DFT results

| Formula | Symmetry | System | Functional | Remark | Result | expt. |
|---|---|---|---|---|---|---|
| LaCoSc4I8 | P4/m | - | r2SCAN+U+rVV10 | - | largest atomic magnetic moment 1.54 Bohr magnetons; μ_0M_s 0.00 T | - |
| KPbBi | P63mc | - | Slack's formula on r2SCAN+rVV10's elastic constants | - | lattice thermal conductivity at 300 K from the Slack model 1.4 W/(m K) | - |
| barium samarium cobalt oxide (BaSm2CoO5) | #71 | - | GGA-PBE | 4f moments left out | largest atomic magnetic moment 2.11 Bohr magnetons; μ_0M_s 0.00 T; abs(P(E_F)) 0.0 %; energy advantage of parallel spin alignment over the best alternative arrangement -7 meV per magnetic atom | - |
| RbCuNiF6 | F-43m | - | r²SCAN | - | average volume per atom 13.2 Å³ per atom | - |
| lithium copper zirconium sulfide (LiCu3ZrS4) | #215 | - | HSE | - | calculated band gap 3.08 eV | - |
| Mn2OsPdSb2 | P-4m2 | - | GGA-PBE | - | total magnetic moment per atom 1.05 μB/atom | - |
| intermetallic Mn2IrPtAl | #65 | - | r²SCAN | - | density 12.01 g cm⁻³; decomposition energy ΔE_d (compound minus competing phases) 82 meV/atom; cohesive energy E_c 5.24 eV atom⁻¹; electronic density of states at the Fermi level N(E_F) 0.24 per eV per atom | - |
| niobium palladium phosphide (NbPdP8) | #2 | - | r²SCAN | - | density 3.83 g cm⁻³; decomposition energy ΔE_d (compound minus competing phases) 324 meV/atom; cohesive energy E_c 3.82 eV atom⁻¹; electronic density of states at the Fermi level N(E_F) 0.38 per eV per atom | - |
| thorium neptunium silicide (Th2NpSi2) | #127 | - | r²SCAN | - | average volume per atom 25.3 Å³ per atom | - |
| η-Hf3N2 | #166 | - | r²SCAN | - | modulus of elasticity in shear 151.5 GPa; E 371 GPa | - |
| Ti3Ni4 | P-6m2 | - | r²SCAN | - | average volume per atom 12.7 Å³ per atom | Ti3Ni4 (R-3): volume 13.03 Å³/atom (293 K, diffraction) |
| lutetium tellurate | #163 | - | GGA-PBE | - | total magnetic moment per atom 0.00 μB/atom | - |
| Cs3TlTeS | #2 | - | GGA-PBE | - | density 4.45 g cm⁻³; decomposition energy ΔE_d (compound minus competing phases) -3 meV/atom; cohesive energy E_c 2.47 eV atom⁻¹ | - |
| ZnAl3SiN5 | #1 | - | r²SCAN | - | average volume per atom 10.4 Å³ per atom | - |
| silver monoxide | #131 | spin polarisation off | GGA-PBE | - | density 6.82 g cm⁻³; cohesive energy E_c 2.92 eV atom⁻¹; electronic density of states at the Fermi level N(E_F) 0.44 per eV per atom | AgO (P21/c): density 7.48 g/cm³ |
| thorium ruthenium boride (Th2Ru9B6) | #191 | spin polarisation off | r²SCAN | - | density 10.18 g cm⁻³; cohesive energy E_c 6.61 eV atom⁻¹; electronic density of states at the Fermi level N(E_F) 0.688 per eV per atom | - |
| RbEr(SO4)2 | #155 | - | r²SCAN | - | density 4.00 g cm⁻³; decomposition energy ΔE_d (compound minus competing phases) 31 meV/atom | - |
| BAsO3 | #57 | - | r2SCAN+rVV10 | - | heat of formation -1.88 eV atom⁻¹ | - |
| cesium chromium fluoride (CsCrF6) | #148 | - | r2SCAN+U | - | average volume per atom 16.8 Å³ per atom | - |
| elpasolite Cs2NaBiF6 | #225 | - | r²SCAN | - | modulus of elasticity in shear 19.4 GPa; E 50 GPa | - |
| Fr2TaOF5 | #107 | - | r2SCAN+rVV10 | - | density 6.20 g cm⁻³; decomposition energy ΔE_d (compound minus competing phases) 2 meV/atom | - |
| Sr2SiS4 | #11 | - | HSE | - | calculated minimum direct energy gap 4.17 eV | optical gap 4.35 eV (roughly, the onset of absorption, at an unstated temperature, by diffuse reflectance, on a powder) |
| barium samarium oxide (BaSm2O4) | #62 | - | r2SCAN+rVV10 | - | heat of formation -3.54 eV atom⁻¹ | - |
| Cs2Ca2BrCl5 | Amm2 | - | r2SCAN+rVV10 | - | heat of formation -2.59 eV atom⁻¹ | - |